DFT results

| Formula | Space group | System | lab value | Method | Remark | Result |
|---|---|---|---|---|---|---|
| Sn3Ge2Si7 | #8 | - | - | HSE12s | doubtful: the average over energy may be far from the value at the Fermi level itself, and can even change the other way | electronic density of states near the Fermi level (within about 0.4 eV) 0.046 states/eV per atom |
| Ag3SiTe4 | #121 | Al(Si) center, 1 out of 5 | - | DFT (LDA) | - | electronic density of states near the Fermi level (within about 0.4 eV) 0.508 states/eV per atom |
| CrNi3 | #123 | - | - | DFT (LDA) | - | electronic density of states near the Fermi level (within about 0.4 eV) 1.466 states/eV per atom |
| LaMoO4 | #15 | - | - | DFT-HSE06 | - | electronic density of states near the Fermi level (within about 0.4 eV) 0.006 states/eV per atom; largest local magnetic moment (spin contribution) 0.545 μB |
| Mg5Pt3 | #2 | neutral Vac(Pt) center (8-fold site), 32 atoms per supercell | - | SOGGA | - | electronic density of states near the Fermi level (within about 0.4 eV) 0.350 states/eV per atom |
| ZrNi5Si | P4/mmm | Pt substituting for Ni (12-fold site), 1 in 20 | - | DFT-r2SCAN | - | electronic density of states near the Fermi level (within about 0.4 eV) 0.319 states/eV per atom |
| Sr2IrCoSi2 | P-4m2 | Fe substituting for Ir, 1 in 4 | - | DFT-HSE06 | - | electronic density of states near the Fermi level (within about 0.4 eV) 0.434 states/eV per atom |
| Ti6N2O | P-31m | neutral Ti interstitial, 27-atom cell | - | OFR2 | - | electronic density of states near the Fermi level (within about 0.4 eV) 0.640 states/eV per atom |
| UV2O6 | #12 | - | - | DFT-r2SCAN | doubtful | electronic density of states near the Fermi level (within about 0.4 eV) 0.614 states/eV per atom; electron spin polarization in an energy window around E_F 99.98 % |
| Ca4LaY3Te8 | #166 | Se(Te) center (next to 3 Ca, 1 La and 2 Y), 1 out of 16 | - | DFT-PBEsol | - | electronic density of states near the Fermi level (within about 0.4 eV) 0.425 states/eV per atom |
| Ti3NiGe2Si2 | #6 | Ag(Ni) center, 1 out of 4 | - | DFT-r2SCAN | - | electronic density of states near the Fermi level (within about 0.4 eV) 0.521 states/eV per atom |
| UNi4Zn | #216 | - | - | HISS | - | electronic density of states near the Fermi level (within about 0.4 eV) 0.624 states/eV per atom |
| W3Si5C8 | #8 | Ga(Si) center (site 5 of 5), 1 out of 10 | - | DFT-r2SCAN | - | electronic density of states near the Fermi level (within about 0.4 eV) 0.183 states/eV per atom |
| zeta-Cu10Sn3 | #176 | Al(Sn) center, 1 out of 6 | - | DFT-r2SCAN | doubtful | electronic density of states near the Fermi level (within about 0.4 eV) 0.214 states/eV per atom |
| BaHg2 | Imma | Zn substituting for Hg, 1 in 16 | - | DFT (LDA) | - | electronic density of states near the Fermi level (within about 0.4 eV) 0.644 states/eV per atom |
| Co2Pt3Ni | #123 | Fe(Co) center (site 1 of 3), 25% Fe substitution | - | LDA (VWN) | - | electronic density of states near the Fermi level (within about 0.4 eV) 1.308 states/eV per atom; electron spin polarization in an energy window around E_F -36.90 %; total spin moment m_s of the cell 11.55 μB; largest local magnetic moment (spin contribution) 2.873 μB |
| L12 Pt3Sn | - | Cd(Sn) center, 1 out of 8 | - | DFT-HSE06 | - | electronic density of states near the Fermi level (within about 0.4 eV) 0.333 states/eV per atom |
| ScCoP | P31m | - | - | DFT-r2SCAN | - | electronic density of states near the Fermi level (within about 0.4 eV) 0.370 states/eV per atom; electron spin polarization in an energy window around E_F -49.58 %; largest local magnetic moment (spin contribution) 1.210 μB |
| Zr3Ti2O5 | C2/m | - | - | DFT-PBEsol | doubtful: the average over energy may be far from the value at the Fermi level itself, and can even change the other way | electronic density of states near the Fermi level (within about 0.4 eV) 0.442 states/eV per atom |
| MgCe2Si2 | #127 | - | ordered moment 1.4 μB (for Ce, at 2 K, by neutron diffraction, on a single crystal) | DFT-HSE06 | - | electronic density of states near the Fermi level (within about 0.4 eV) 0.279 states/eV per atom; electron spin polarization in an energy window around E_F -5.70 %; largest local magnetic moment (spin contribution) 0.951 μB |
| Ru2Co3Cu5 | #187 | Ag(Cu) center (site 1 of 3), 6.67% Ag substitution | - | DFT-PBEsol | - | electronic density of states near the Fermi level (within about 0.4 eV) 0.825 states/eV per atom; electron spin polarization in an energy window around E_F -11.42 %; total spin moment m_s of the cell 9.563 μB; largest local magnetic moment (spin contribution) 1.300 μB |
| SrMn2Ge2 | #69 | - | - | AM05 | doubtful: it relaxed to a cell whose proportions differ from the given one's by over 8% | electronic density of states near the Fermi level (within about 0.4 eV) 0.618 states/eV per atom; electron spin polarization in an energy window around E_F -33.64 %; largest local magnetic moment (spin contribution) 2.181 μB |
| V6AlGe | Pm-3 | Pb substituting for Ge, 1 in 4 | - | r2SCAN+rVV10 | - | electronic density of states near the Fermi level (within about 0.4 eV) 1.154 states/eV per atom; electron spin polarization in an energy window around E_F -15.72 %; total spin moment m_s of the cell 9.472 μB; largest local magnetic moment (spin contribution) 0.427 μB |
| Ru2CoNiAl4 | #65 | - | - | r2SCAN-L | - | electronic density of states near the Fermi level (within about 0.4 eV) 0.342 states/eV per atom |